DFT results

| crystal | space group | system | method | remark | result | experiment |
|---|---|---|---|---|---|---|
| triclinic nickel metavanadate | - | +2% [001] uniaxial strain, lateral dimensions fixed | GGA-PBEsol | - | average nearest-neighbour interatomic distance 1.728 Å; minimum first-shell distance around V 1.625 Å; maximum first-shell V–neighbour separation r_max 2.003 Å | - |
| rutile SnO2 | P42/mnm | - | GGA-PBEsol | - | wavenumber of the lowest-lying optical phonon at the Brillouin zone centre (negative if imaginary) 102.1 cm^-1 | - |
| monoclinic ZrO2 | P21/c | -3% biaxial strain in the (001) plane | PET-MAD-S 1.6+D3(BJ) (machine-learned potential) | - | E_strain 26.02 meV per atom; mean in-plane normal stress in the tension-positive convention -11.73 GPa | - |
| Al1 B3 P4 | Imm2 | - | PBE+D3(BJ) | - | calculated band gap 0.57 eV | - |
| Ag1 Cu2 Ni1 | P2/m | - | GGA-PBE | - | mean density of states in a window of roughly ±0.2 eV centred on E_F 0.536 states/eV per atom; mean Fermi velocity ⟨v_F⟩ 4.843 10⁵ m/s | - |
| Ag2Ga3 | P-3m1 | - | MACE-MPA-0 (machine-learned potential) | without LO-TO splitting | highest optical phonon frequency at Γ 153 cm^-1 | - |
| Cd1 Mg1 Te4 Zn2 | Pmm2 | +4.5% uniaxial strain parallel to [010] | MACE-MPA-0 (machine-learned potential) | - | V/N 33.2 Å^3/atom | - |
| GST124 (GeSb2Te4) | I-4m2 | at p = 3 GPa | GGA-PBE | - | V/N 30.5 Å^3/atom | - |
| Mo1 Ta2 | Fmmm | - | r²SCAN | - | calculated band gap 0.00 eV | - |
| B12 C2 Ga1 | R-3m | -2.4% uniaxial strain parallel to [0001] | GGA-PBEsol | - | calculated band gap 0.00 eV | - |
| In2GaSbAs2 | Imm2 | - | GGA-PBEsol | without LO-TO splitting | highest optical phonon frequency at Γ 245 cm^-1 | - |
| rutile-type ruthenium dioxide | - | -1.2% (001) biaxial strain | GFN1-xTB (tight binding) | - | E_strain 2.486 meV per atom; mean in-plane normal stress in the tension-positive convention -3.758 GPa | - |
| Ge1 O4 Si1 | Cmmm | - | DFT-LDA | - | static dielectric constant 11.8 | - |
| Au1 Ce1 Sb2 | P4/nmm | - | GGA-PBEsol | - | net spin moment 0.12 μB/atom | saturation moment per atom = 0.41 μB (single crystal, in a saturating field, along c, saturation magnetization near 7 T along the easy c axis) |
| N4 Ti1 Zr3 | Imma | - | PET-OMAD-S (machine-learned potential) | - | V/N 11.2 Å^3/atom | - |
| Br2 Na1 O8 Rb1 | R3m | - | MACE-MPA-0+D3(BJ) (machine-learned potential) | - | V/N 19.1 Å^3/atom | - |
| L10 FeNi | P4/mmm | - | DFT-LDA | - | net spin moment 1.56 μB/atom | Fe0.5Ni0.5 (alloy, Fm-3m): saturation moment per atom = 1.65 μB (magnetisation) |
| LaAuGe | P63mc | - | GGA-PBE | doubtful | mean density of states in a window of roughly ±0.2 eV centred on E_F 0.178 states/eV per atom | - |
| Pb1 S2 Zn1 | P4/mmm | - | GGA-PBE | - | mean density of states in a window of roughly ±0.2 eV centred on E_F 0.198 states/eV per atom; mean Fermi velocity ⟨v_F⟩ 7.137 10⁵ m/s | - |
| cuprite cuprous oxide | - | - | GGA-PBEsol | - | wavenumber of the lowest-lying optical phonon at the Brillouin zone centre (negative if imaginary) 66.21 cm^-1 | - |
| Ga2 In1 N3 | Cm | -3% [010] uniaxial strain, lateral dimensions fixed | PW91 | doubtful | harmonic average of the effective mass of holes over crystal directions 0.209 m0 | - |
| Zn2SeTe | R3m | +1.5% biaxial strain in the (0001) plane | DFT-LDA | - | V/N 25.4 Å^3/atom | - |
| TaNiGa2 | I4/mmm | - | GGA-PBEsol | - | mean density of states in a window of roughly ±0.2 eV centred on E_F 1.126 states/eV per atom; mean Fermi velocity ⟨v_F⟩ 2.289 10⁵ m/s | - |
| LiFeP | P4/nmm | +1.5% uniaxial strain along [001] | r²SCAN | - | mean lateral strain ε_lat -0.242 % | - |